Calculated properties

Q: What does r2SCAN give for Ge₂Bi₂Te₅ (space group Cm) (remark: doubtful: the gap is so narrow that the bands may be inverted)?
A: The orientationally averaged effective hole mass (harmonic average) is 0.285 m_0.

Q: What does r2SCAN give for NaCl-type sodium bromide?
A: The orientationally averaged effective hole mass (harmonic average) is 1.041 m_0 and the temperature of fusion (T_fus) is 966.3 K.
Measurements on it find a melting point of 1020 K (CRC Handbook value).

Q: What does WC give for ordered Ge₀.₅Sn₀.₅Cl₂ (space group C2/m) (remark: doubtful)?
A: The orientationally averaged effective hole mass (harmonic average) is 1.534 m_0.

Q: What does vdW-DF-cx give for ordered Sn₀.₅Si₀.₅O₂ (space group P2)?
A: The orientationally averaged effective hole mass (harmonic average) is 4.746 m_0.

Q: What does vdW-DF-C09 give for Li2TaSbO6 (space group R-3)?
A: The orientationally averaged effective hole mass (harmonic average) is 2.109 m_0.

Task: estimate the r2SCAN+rVV10 result for cubic perovskite lanthanum aluminate (+2.4% biaxial strain in the (001) plane) (remark: doubtful).
Answer: orientationally averaged effective hole mass (harmonic average) 0.913 m_0

Task: estimate the LDA result for In3AlP3Sb (space group Amm2) (remark: doubtful: the gap is so narrow that the bands may be inverted).
Answer: orientationally averaged effective hole mass (harmonic average) 0.108 m_0

Q: What does r2SCAN give for TiHfZrSr₃O₉ (space group Amm2) (-1.5% biaxial strain in the (100) plane) (remark: doubtful)?
A: The orientationally averaged effective hole mass (harmonic average) is 1.319 m_0.

Q: What does mBJ give for In₄Te₅O (space group Cm) (remark: doubtful)?
A: The orientationally averaged effective hole mass (harmonic average) is 1.058 m_0.

Q: What does PBEsol give for ordered Ba₀.₅Ca₀.₅TiO₃ (space group Fm3̄m) (-0.75% biaxial strain in the (111) plane) (remark: doubtful: the result may have an error that comes from the set-up or the analysis)?
A: The orientationally averaged effective hole mass (harmonic average) is 1.139 m_0.

Task: estimate the r2SCAN result for TaGaRb₄F₁₂ (space group P3̄m1) (remark: doubtful: the result may have an error that comes from the set-up or the analysis).
Answer: orientationally averaged effective hole mass (harmonic average) 7.111 m_0

Task: estimate the r2SCAN+D3(BJ) result for Sn₅MgO₆ (space group P4mm) (+1.6% biaxial strain in the (001) plane).
Answer: orientationally averaged effective hole mass (harmonic average) 1.440 m_0, E_strained − E_unstrained 4.838 meV per atom and avg. in-plane stress (+ = tension) 2.897 GPa

Task: estimate the PBEsol result for ordered AgAl₀.₅Ga₀.₅Se₂ (space group I4̄).
Answer: orientationally averaged effective hole mass (harmonic average) 0.221 m_0, arithmetic mean of the Voigt and Reuss shear moduli 18.33 GPa, VRH-averaged elastic modulus E 50.00 GPa, single-crystal elastic constant C11 79.91 GPa and single-crystal elastic constant C12 54.38 GPa

Q: What does PBEsol give for beta-AlGaO₃ (+1.5% uniaxial strain along [010])?
A: The orientationally averaged effective hole mass (harmonic average) is 4.746 m_0.

Task: estimate the LDA (VWN) result for a sheet of Mo2SSe3.
Answer: orientationally averaged effective hole mass (harmonic average) 0.623 m_0

Q: What does PBE give for TaPb₂ScO₆ (space group Amm2)?
A: The orientationally averaged effective hole mass (harmonic average) is 0.632 m_0.